Ti$_{2}$BSn [No. 194], neutral Ti$_\text{i}$, 32-atom host supercell
functional: PBEsol
largest shift of a host atom: 0.764 Å

willemite-II trisilicon tetranitride, Se$_\text{N}$, 1/16 substitution
functional: HSE06
remark: doubtful
net spin moment of the cell: 0.000 μB
largest spin moment on one atom: 0.000 μB

W$_{2}$CSi [No. 194], neutral V$_\text{Si}$, vs. pure elements, 32 atoms/cell
functional: SevenNet-0 (machine-learned potential)
remark: doubtful: it relaxed to a cell whose proportions differ from the given one's by over 8%
formation energy: 2.25 eV

Co$_{2}$ZrSi$_{2}$ [No. 69], neutral V$_\text{Si}$, -1% biaxial strain in the (110) plane of the ordered structure, 25-atom supercell
functional: PBE
mean outward shift of the defect site's first shell of neighbours: -0.149 Å
largest shift of a host atom: 0.216 Å

calcium hafnium sulfide [No. 62]
functional: PBEsol
volume: 20.8 Å³/atom

zirconium disulphide, neutral V$_\text{Zr}$ in a sheet, -0.75% in-plane biaxial strain, 36-atom supercell
functional: PBEsol
remark: doubtful: the moment doesn't fit the electron count, so bands are partly filled on this k-mesh
net spin moment of the cell: 3 μB
largest spin moment on one atom: 0.308 μB

GaAlSb$_{2}$(11$\bar{2}$0) surface [No. 160], thickness t = 4.4 Å
functional: PBE
surface energy: 0.41 J/m2

NbWCN(010) surface [No. 8], thickness t = 8.7 Å
functional: r2SCAN+SOC
remark: doubtful: it includes the strain energy of another functional's geometry
surface energy: 3.55 J/m2

ScAlO3 [R3c], neutral Al vacancy, 40-atom cell, from the pure elements
functional: PBEsol
formation energy: 12.35 eV

CoPt(001) surface [No. 51], thickness t = 13.7 Å
functional: AM05
calculated band gap: 0.00 eV
lab value: bulk CoPt (P4/mmm): band gap 0 eV (metallic, no gap)

CaSn(100) surface [No. 63], thickness t = 4.8 Å
functional: PBE
work function: 3.17 eV

Ba$_{3}$CaZn$_{2}$N$_{4}$ [No. 38]
functional: LDA
remark: doubtful: the cell and its end members may not have kept one structure
energy of mixing from Ca2ZnN2 and Ba2ZnN2 in the I4/mmm structure: 68.22 meV/atom

PtNiGeSi(010) surface [No. 11], thickness t = 7.1 Å
functional: optB88-vdW
remark: doubtful: it includes the strain energy of another functional's geometry
surface energy: 1.63 J/m2

double perovskite NaBa$_{2}$ReO$_{6}$
functional: LAK
volume: 14.7 Å³/atom
lab value: volume 14.18 Å³/atom (diffraction)

ZrTiSi$_{2}$(010) surface [No. 11], thickness t = 3.7 Å
functional: PBE
calculated band gap: 0.00 eV

NbWSe$_{2}$Te$_{2}$ [No. 156], vanadium substituting for W, 1/4 substitution
functional: rev-vdW-DF2
substitution energy: -0.55 eV

L12 PtNi$_{3}$, neutral B$_\text{i}$, supercell size: 32 atoms, chemical potential limit: Ni-rich
functional: r²SCAN
remark: doubtful: it includes the strain energy of another functional's geometry
formation energy: -0.13 eV

zinc silicon nitride(11$\bar{2}$0) surface [No. 160], thickness t = 6.1 Å
functional: optB88-vdW
ionization energy: 5.75 eV

B2 ScAg(110) surface [No. 221], thickness t = 7.2 Å
functional: PW91
density of states within about 0.2 eV of the Fermi level: 1.214 states/eV per atom

NaLi$_{3}$H$_{8}$N$_{4}$ [No. 5]
functional: PBEsol
mean electronic relative permittivity: 2.690
long-wavelength refractive index (mean over directions): 1.640

rutile titanium(IV) oxide [No. 136]
functional: HSE06
calculated band gap: 3.39 eV
lab value: band gap 3.0 eV (rutile, direct)

Hf$_{2}$ZrSe$_{6}$ [No. 12], 2D form, thickness 1 layer
functional: rev-vdW-DF2
calculated smallest direct gap: 0.595 eV

Li$_{2}$ZrMoO$_{6}$ [No. 146]
functional: PBE0@PBE
calculated band gap: 5.16 eV

CsSbO$_{3}$ [No. 221]
functional: r²SCAN
shear modulus (Hill average): 103.8 GPa
Young's modulus (Hill average): 247.0 GPa
elastic constant C11: 257.6 GPa
elastic constant C12: 70.42 GPa
elastic constant C44: 111.1 GPa
Poisson's ratio (Hill average): 0.190